| formula | space group | system | functional | remark | result | experiment |
|---|---|---|---|---|---|---|
| Pb2ZrTiO6 | Pmm2 | at 15 GPa | r2SCAN meta-GGA | - | d_max from Zr to its first coordination shell 2.132 Å; volume strain εV -9.339 % | - |
| beta-trilithium antimonide | - | under biaxial strain of +1.2% in the (111) plane | DFT (PBE) | - | average volume per atom 18.0 Å³ per atom | unstrained Li3Sb (Fm-3m): volume 17.75 Å³/atom (diffraction) |
| ZrMoC2 | R-3m, rhombohedral | -1.2% [0001] uniaxial strain | DFT (PBE) | - | average volume per atom 11.4 Å³ per atom | - |
| A7 elemental antimony | - | +0.5% [11-20] uniaxial strain | MS2 | doubtful | near-Fermi-level density of states (DOS, window half-width ≈ 0.2 eV) 0.111 states/eV per atom | - |
| NbMoCo6 | P-6m2, hexagonal | - | r2SCAN meta-GGA | doubtful | total magnetic moment per atom 0.42 μ_B/atom | - |
| wolfram | - | - | DFT (PBEsol) | - | a 3.155 Å; crystallographic density Dx 19.44 g/cm^3; mean NN distance 2.733 Å | a = 3.16 Å (powder, Debye-Scherrer X-ray diffraction), density 19.26 g/cm³ (polycrystal, rolled sheet, recrystallised) |
| TiSi2O6 | C222, orthorhombic | P2-type order, 67% pairs of dissimilar atoms | DFT (PBE) | doubtful: it includes the strain energy of another functional's geometry | ΔE relative to the C222 ordered structure (67% unlike pairs) 5.273 meV atom⁻¹ | - |
| ordered As2Se1.5S1.5 | - | sheet, uniaxially strained by +4% along a shortest lattice vector, transverse dimensions unchanged | DFT (PBEsol) | - | directionally averaged hole effective mass (harmonic mean) 0.660 m₀; strain-induced change in total energy 2.288 meV atom⁻¹; in-plane uniaxial stress (+ tensile, − compressive) 0.382 N/m | - |
| Ba2PCl | R-3m, rhombohedral | +3% [1-100] uniaxial strain | PET-OMat-S (machine-learned potential) | - | average volume per atom 36.9 Å³ per atom | unstrained Ba2PCl (R-3m): volume 35.15 Å³/atom (diffraction) |
| SnMoS2Se2 | P3m1, trigonal | - | MACE-MPA-0 (machine-learned potential) | doubtful: it includes the strain energy of another functional's geometry | enthalpy of formation -0.31 eV/atom | - |
| ordered Hf0.5Zr0.5As2 | Pmn21, orthorhombic | under biaxial strain of -1.5% in the (100) plane | revPBE | - | calculated VBM–CBM gap 0.00 eV | - |
| chromium sulfur bromide | Pmmn, orthorhombic | AFM, alternating (110) planes | DFT (PBEsol) | doubtful: it includes the strain energy of another functional's geometry | E − E(FM start) 51.80 meV per Cr atom | - |
| cubic perovskite SrFeO3 | Pm-3m | no spin | DFT (PBE) | - | calculated VBM–CBM gap 0.00 eV | SrFeO3 (Pm-3m): band gap 0.0 eV (film, ellipsometry) |
| aluminium nitride | - | - | PET-MAD-S 1.6 (machine-learned potential) | - | average volume per atom 10.4 Å³ per atom | volume 10.43 Å³/atom (diffraction) |
| zinc-blende GaAs | F-43m | - | GFN1-xTB (tight binding) | - | bulk modulus B0 56 GPa | bulk modulus 75 GPa (cubic) |
| ordered Ga0.5Al0.5Sb | P-4m2, tetragonal | under biaxial strain of -1% in the (001) plane | HSE06@PBE | - | calculated lowest direct bandgap 1.002 eV | - |